Calculated properties

Zr3VC2P2 [P-3m1, #164] by DFT-r2SCAN → density of states N(E) averaged over approximately E_F ± 0.4 eV 0.392 states/eV per atom
Mg3AuIn2 [P4/mmm] by MACE-MPA-0 (machine-learned potential) → wavenumber of the lowest-lying optical phonon at the Brillouin zone centre (negative if imaginary) 42.32 1/cm
Hf2Zr2C3O [R-3m] by DFT-PBEsol → volume per atom 12.3 Å³/atom
Zn2SeTe [Cm] by DFT-PBEsol → E_f -0.50 eV per atom
C5H8F4N2O [C2/c, #15] by DFT-HSE06 → calculated band gap 6.40 eV
Co2TaSi2 [I4/mmm, #139] by DFT-HSE06 → calculated band gap 0.00 eV
Si24H56BiI9N4 [P-1] by DFT-PBEsol → wavenumber of the lowest-lying optical phonon at the Brillouin zone centre (negative if imaginary) 12.11 1/cm
Ca2LaRuO6 [C2/m] by DFT-r2SCAN → total magnetic moment per atom 0.30 μ_B/atom
dry ice (CO2), at 6 GPa by HSE06+D3 → calculated band gap 9.08 eV
C4H21NO6 [P21/m, #11], at 2 GPa by CHGNet 0.3.0+D3(BJ) (machine-learned potential) → wavenumber of the lowest-lying optical phonon at the Brillouin zone centre (negative if imaginary) 64.97 1/cm
RbK4LiAs2 [R-3m, #166] by DFT-HSE06 → calculated E_g (direct) 1.227 eV
K2TaNbO6 [R3m, #160] by DFT-r2SCAN (remark: doubtful) → orientationally averaged effective hole mass (harmonic average) 1.490 m0
MnWC2 [P63/mmc, #194] by DFT-r2SCAN (remark: doubtful: a missing or small moment may come from starting with too little spin, or none) → stiffness matrix element C33 875.9 GPa, stiffness matrix element C44 286.9 GPa
A15 Zr3Au [Pm-3n, #223], +1.5% biaxial strain in the (111) plane by DFT-PBEsol → volume per atom 20.5 Å³/atom [experiment: unstrained Zr3Au (Pm-3n): volume 20.64 Å³/atom (diffraction)]
PtTl2F6 [P-3m1, #164], -1.5% uniaxial strain along [1-100] by DFT-r2SCAN → median photon energy of the optical transitions 7.174 eV, strain-induced change in total energy 0.502 meV atom⁻¹, longitudinal stress in uniaxial tension (+) or compression (−) -0.482 GPa
RhNi3Ag2 [Amm2, #38] by BEEF-vdW → calculated band gap 0.00 eV
PbZnSe2 [Pmc21, #26] by SCAN0 → calculated band gap 2.49 eV
SnGeSeTe [R-3m, #166], R-3m order with 12% unlike pairs by PET-MAD-S 1.6 (machine-learned potential) → E_f -0.19 eV per atom
Ti4ZrFe5 [P4/mmm, #123] by MACE-MPA-0 (machine-learned potential) → bulk modulus B 172 GPa
AuBSe2 [I-42d, #122] by PET-OMat-S (machine-learned potential) → volume per atom 19.4 Å³/atom
Sc4PbAsTe2 [P2/m, #10] by r2SCAN+rVV10 → E_f -1.24 eV per atom
Sc2ZrNiCu2Ga3 [Amm2] by DFT-PBEsol → density of states N(E) averaged over approximately E_F ± 0.4 eV 0.521 states/eV per atom
2H-WSe2 [P63/mmc] by DFT-HSE06 → calculated band gap 1.49 eV [experiment: band gap 1.2 eV (layer-type)]
CoRuAs2 [P21/m] by PET-OMat-S (machine-learned potential) → wavenumber of the lowest-lying optical phonon at the Brillouin zone centre (negative if imaginary) 110.3 1/cm